Computed values

At the PBE+D3(BJ) level, rhombohedral Bi$_2$Se$_3$ shows a cell length a of 4.145 Å, a lattice constant c of 28.42 Å, a ρ of 7.714 g/cm³, a nearest-neighbor distance averaged over all atoms of 2.906 Å and a shortest interatomic distance involving Bi of 2.865 Å. In the lab, Bi2Se3 (R-3m) shows a = 4.139, c = 28.634 Å (tetradymite, single crystal, hexagonal setting, single-crystal XRD) and a density of 7500 kg/m³.

At the MACE-MPA-0 (machine-learned potential) level, GaBAsSb in Pmm2 (remark: doubtful: it relaxed to a cell whose proportions differ from the given one's by over 8%) shows a Hill shear modulus of 29.62 GPa and an aggregate Young's modulus Y (VRH) of 78.16 GPa.

According to DFT (PBEsol), the yttrium scandium gallium nitride YSc$_2$Ga$_2$N$_5$ in R$\bar{3}$m, No. 166 has a lowest optical-branch frequency at the BZ center (negative for an imaginary mode) of 76.22 cm-1.

According to CHGNet 0.3.0+D3(BJ) (machine-learned potential), Sb$_2$Te$_3$ in R$\bar{3}$m, No. 166 (-0.5% equibiaxial strain in (0001)) has a lowest optical-branch frequency at the BZ center (negative for an imaginary mode) of 14.18 cm-1.